Crystal, Symmetry, System, Theory, Remark, Result, lab value
BiSeBr, P3m1, -, HSE06+D3, -, volume 32 Å³/atom, -
wurtzite-derived Mg₂PN₃, -, -1.2% biaxial strain in the (100) plane, PBEsol, -, "hole mass (harmonic mean over directions) 1.141 m_e; energy relative to the unstrained cell 2.842 meV/atom; mean in-plane stress, positive in tension -3.355 GPa", -
ordered InTe₀.₅Se₀.₅, P6̄m2, -, rev-vdW-DF2, -, volume 33 Å³/atom, -
Sc₅Sn₄, C2/m, -, PBEsol, -, formation energy -0.7 eV/atom, -
WS₂, P6̄m2, at 2 GPa, HSE06+D3, -, calculated band gap 1.6 eV, "WS2 (P-6m2): optical gap 1.97 eV (film, 1 layer, optical absorption edge)"
YGe₂, I4₁/amd, -, LDA, -, density of states within about 0.2 eV of the Fermi level 0.323 states/eV per atom, -
In₂Al₃As₃P₂, Imm2, -, r2SCAN, -, density 4.145 g/cm³; mean distance to the nearest neighbour 2.470 Å; lattice constant a 4.070 Å; lattice constant b 4.070 Å; lattice constant c 28.88 Å; mean distance from the P site to its 4 nearest neighbours 2.477 Å, -
ZrSnPtS₆, P3m1, -, HSE06, -, calculated band gap 1.3 eV, -
Co5Ni3, Cmmm, -, WC, -, magnetic moment 1.3 μB/atom, -
Au₃CuInBi, P3m1, -, PET-OMat-S (machine-learned potential), doubtful: it relaxed to a cell whose proportions differ from the given one's by over 8%; without LO-TO splitting, highest zone-center phonon 179 cm-1, -
D022 NbAl₃, -, +1% biaxial strain in the (110) plane, HSE06, -, calculated band gap 0.0 eV, "unstrained NbAl3 (tI8 (Al3Ti type), I4/mmm): band gap 0 eV (a metal, no gap)"
In₂Al₄As₅Bi, P3m1, -, AM05, -, volume 26 Å³/atom, -
Cr₂PdTe₆, P3̄1m, -, OFR2, -, magnetic moment 0.6 μB/atom, -
LaPtAlO₆, P312, -2% biaxial strain in the (10-10) plane, PBEsol, -, "density of states within about 0.2 eV of the Fermi level 0.857 states/eV per atom; energy relative to the unstrained cell 6.823 meV/atom; mean in-plane stress, positive in tension -4.135 GPa", -
Be₄Zn₂Se₅Te, P3m1, -, PET-OMAD-S (machine-learned potential), -, volume 20 Å³/atom, -
ordered Sn₀.₅Si₂.₅N₄, Pm, -, evGW@r2SCAN, -, onset of strong absorption (10 per μm) 6.479 eV; reflectance at 589 nm 10.29 %; refractive index at 589 nm 1.944; extinction coefficient at 589 nm 0.000; refractive index at 193 nm 2.340; extinction coefficient at 193 nm 0.141, -